PBE gives In3GaP4 (R3m) a volume of 25.3 Å³/atom.

MACE-MPA-0 (machine-learned potential) gives the ruthenium cobalt nickel silicide RuCo2NiSi4 (R-3m, rhombohedral) (remark: without LO-TO splitting) a top optical phonon of 334 cm-1.

LDA predicts that intermetallic Mn2Ni4PbGa (R-3m, rhombohedral) (remark: doubtful: it includes the strain energy of another functional's geometry) has an energy of formation of 0.01 eV/atom.

When unstrained GaN (P63mc) is measured, the volume is 11.52 Å³/atom (diffraction). PBEsol gives the gallium nitride GaN ((0001) plane strained biaxially by +0.75%) a volume of 11.5 Å³/atom.

PBE+U predicts that NaAsVO4 (R-3, rhombohedral) has an energy of formation of -2.03 eV/atom.

vdW-DF-cx predicts that HfSiTe (P4/nmm) has a density of states within about 0.2 eV of the Fermi level of 0.201 states/eV per atom.

r2SCAN+D3(BJ)-ATM gives CuScPCl (R3m) (on the lattice of CuScAsCl) a net moment of 0.11 μB/atom.

PBEsol predicts that the sodium niobium tungsten oxide NaNbWO6 (Imma, orthorhombic) has a calculated band gap of 2.88 eV.

PBE gives intermetallic VTa (Cmmm, orthorhombic) an energy of formation of 0.09 eV/atom.

PET-MAD-S 1.6 (machine-learned potential) predicts that Ag2MgGeTe4 (I-4, tetragonal) has a volume of 31.9 Å³/atom.

LDA predicts that MgCo6P4 (P-6m2) (+2% uniaxial strain along [0001], other dimensions held) has a density of states within about 0.4 eV of the Fermi level of 0.602 states/eV per atom.

PBEsol gives InGaAsN (I212121) an energy of formation of -0.14 eV/atom.

PBE+D3 predicts that the lutetium gallium aluminum oxide LuGaAl2O6 (R3, rhombohedral) has a calculated smallest direct gap of 3.750 eV.

PET-MAD-S 1.6+D3(BJ) (machine-learned potential) predicts that the lanthanum hafnium titanium oxide La4HfTi3O14 (R-3m, rhombohedral) has a volume of 13.1 Å³/atom.

LDA predicts that PbAs (P-6m2) has a density of states within about 0.2 eV of the Fermi level of 0.552 states/eV per atom and a mean Fermi velocity of 9.879 10⁵ m/s.

PBE+D3(BJ) predicts that the vanadium chloride VCl2 (C2/m, monoclinic) has a volume of 20.2 Å³/atom.